First-principles data

Formula  Symmetry  Case  Theory  Remark  Result  lab value
Ta$_2$VB$_6$  R-3m, rhombohedral  Nb$_\text{V}$, 1 in 4  PET-OMat-S (machine-learned potential)  -  ΔE$_{sub}$ 0.04 eV  -
rhombohedral BiI3  R-3  -  PBE+D3(BJ)  -  calculated minimum vertical band gap 2.385 eV  smallest direct gap = 1.96 eV (single crystal, spectroscopic ellipsometry)
ZrTaW$_2$Si$_8$  C222, orthorhombic  -  PET-MAD-S 1.6 (machine-learned potential)  -  formation energy per atom -0.30 eV atom⁻¹  -
Nb$_2$OC  Imm2, orthorhombic  neutral V$_\text{Nb}$ (next to 4 C and 2 O), 36-atom cell  PBEsol  -  average displacement of first-nearest-neighbor atoms away from the defect site 0.112 angstrom; largest host-atom relaxation distance 0.127 angstrom  -
Al$_4$Ga$_2$As$_3$I$_3$  Cm, monoclinic  -  LDA  doubtful: it includes the strain energy of another functional's geometry  energy of mixing ΔE$_{mix}$ (reference states: Ga$_2$AsI and Al$_2$AsI, both in space group Cm) 3.725 meV/atom  -
Nb3CP2  R32  -  RPBE  doubtful  average DOS within approximately ±0.4 eV of the Fermi level 0.606 states/eV per atom  -
TiTaSi$_2$  P-6m2, hexagonal  (010) surface plane, 8.7 Å film  r²SCAN  -  E$_{vac}$ − E$_F$ 3.53 eV  -
CoNiSi$_4$  Pmmn, orthorhombic  (100) surface plane, 5.7 Å film  PET-OMat-S (machine-learned potential)  -  specific surface energy 1.52 J/m²  -
zinc-blende aluminum arsenide  F-43m, cubic  (110) surface plane, 10.0 Å film  PBE  -  VBM depth below vacuum 5.20 eV  AlAs (F-43m): ionisation energy = 6 eV
hexagonal close-packed ruthenium  -  -  PW91  -  average DOS within approximately ±0.2 eV of the Fermi level 0.842 states/eV per atom  -
α′-Ag$_3$In  Pm-3m, cubic  neutral In$_\text{i}$, 32-atom cell, In-rich  vdW-DF  doubtful: it includes the strain energy of another functional's geometry  E$_f$ 3.39 eV  -
tetragonal tungsten trioxide  P4/ncc, tetragonal  (100) surface plane, 13.2 Å film  LDA  doubtful: it includes the strain energy of another functional's geometry  specific surface energy 1.20 J/m²  -
In$_2$AlN$_3$  Cmc2$_1$, orthorhombic  -  PBE  -  a-axis lattice constant 3.405 angstrom; b-axis lattice constant 17.93 angstrom; cell length c 5.517 angstrom  -
body-centered cubic vanadium  -  -  PBEsol  -  average DOS within approximately ±0.4 eV of the Fermi level 1.630 states/eV per atom  -
Cd$_6$Se$_5$Te  R3, rhombohedral  In$_\text{Cd}$ (site 3 of 4), 1 in 12  LDA  -  a-axis lattice constant 7.511 angstrom; cell length c 21.11 angstrom; average of the 4 shortest interatomic distances from the doping site 2.728 angstrom; relative change in volume per atom 1.268 %  -
α-molybdenum diboride  -  (11-20) surface plane, 6.0 Å film  r²SCAN  -  average DOS within approximately ±0.2 eV of the Fermi level 0.511 states/eV per atom  -
InAl$_3$Ga$_2$As$_6$  P3m1, trigonal  -  LDA  doubtful: it includes the strain energy of another functional's geometry  formation energy per atom -0.35 eV atom⁻¹  -
ε-iron  -  -  MS2  -  average DOS within approximately ±0.2 eV of the Fermi level 1.140 states/eV per atom; mean Fermi speed 3.813 10⁵ m/s  -
NiPO3  C2/m  sheet, 1 layer  rev-vdW-DF2  not the ground state  VBM depth below vacuum 7.49 eV  -
Ti$_2$N$_2$ClBr  R3m, rhombohedral  free-standing 2D crystal, 2 layers  revPBE  -  calculated band gap 0.36 eV  -
MgZn$_2$Cd$_3$O$_6$  Cm, monoclinic  -  mBJ  -  electron effective mass 0.33 m₀  -
bismuth oxyselenide (Bi$_2$O$_2$Se)  I4/mmm, tetragonal  (101) surface plane, 11.1 Å film  PBE+D4  doubtful: it includes the strain energy of another functional's geometry  specific surface energy 0.73 J/m²  -
cesium oxide (Cs$_2$O)  -  (11-20)-cut slab, about 8 Å thick  HSE06@PBE  -  calculated band gap 1.86 eV  -
YPtCd  I4mm, tetragonal  (110) surface plane, 7.8 Å film  PET-OMat-S (machine-learned potential)  -  specific surface energy 0.80 J/m²  -